SevenNet-l3i5 (machine-learned potential) run on VTaCSi (space group P-3m1), neutral Ta interstitial, 32-atom cell, from the pure elements finished: ΔEf = 1.66 eV
PBEsol+SOC run on CrAl3, (0001) film, about 9 Å thick finished: E_vac − EF = 4.43 eV
vdW-DF2 run on monoclinic Hf2Zr2NbN5 (space group C2, No. 5) finished: electronic density of states near the Fermi level (within about 0.4 eV) = 0.367 states/eV per atom
r²SCAN run on C15 ZrCo2, hafnium incorporated on the zirconium sublattice (Hf_Zr), site fraction 1/8 finished: electronic density of states near the Fermi level (within about 0.4 eV) = 1.208 states/eV per atom
optB88-vdW run on BaCuZnAl (space group R3m) finished: electronic density of states near the Fermi level (within about 0.4 eV) = 0.562 states/eV per atom
WC run on orthorhombic TiPtSi2(100) surface (space group Pmn2_1, No. 31), 4.0 Å thick layer finished: E_vac − EF = 4.67 eV
MACE-MPA-0 (machine-learned potential) run on triclinic In5Ga2As7 (space group P1, No. 1), neutral gallium vacancy defect (Vac_Ga) (site 2 of 2), 28-atom host supercell, chemical potentials taken from the elemental phases finished: ΔEf = 2.14 eV
r²SCAN run on tetragonal TiVRu (space group I4mm, No. 107), niobium incorporated on the titanium sublattice (Nb_Ti), site fraction 1/9 finished: energy of substitution = 0.54 eV
GGA-PBEsol run on tetragonal YBiV2O8 (space group I-4m2, No. 119) finished: calculated band gap = 2.66 eV [observed: Bi0.5Y0.5VO4 (alloy, I41/amd): band gap = 2.7 eV (diffuse reflectance onset)]
r²SCAN+SOC run on tetragonal Sc2RuZn2(101) surface (space group I4/mmm, No. 139), 12.6 Å thick layer finished: E_vac − EF = 3.08 eV
rVV10 run on UMoC2 (space group Pnma), (001) surface, 16.5 Å film finished: calculated band gap = 0.00 eV
GGA-PBEsol run on monoclinic BeZnTe2(010) surface (space group Cm, No. 8), 10.3 Å thick layer finished: ionization potential (IP) = 5.22 eV
TASK run on Fr3As (space group P63/mmc) finished: electronic density of states near the Fermi level (within about 0.4 eV) = 0.040 states/eV per atom
BEEF-vdW run on tetragonal ReGa3(100) surface (space group P4_2/mnm, No. 136), 16.2 Å thick layer (remark: doubtful: it includes the strain energy of another functional's geometry) finished: surface energy σ = 1.54 J/m2
r²SCAN+D3(BJ)-ATM run on orthorhombic Li3NbO4(110) surface (space group Pmn2_1, No. 31), 8.5 Å thick layer finished: surface energy σ = 0.70 J/m2
r²SCAN run on hexagonal GaAl2As3 (space group P6_3mc, No. 186), silicon incorporated on the arsenic sublattice (Si_As) (next to 4 Al), site fraction 1/24 (remark: doubtful: the moment doesn't fit the electron count, so bands are partly filled on this k-mesh) finished: calculated widest band gap in the vicinity of the Fermi level = 1.208 eV, calculated E_LUMO − E_HOMO = 0.000 eV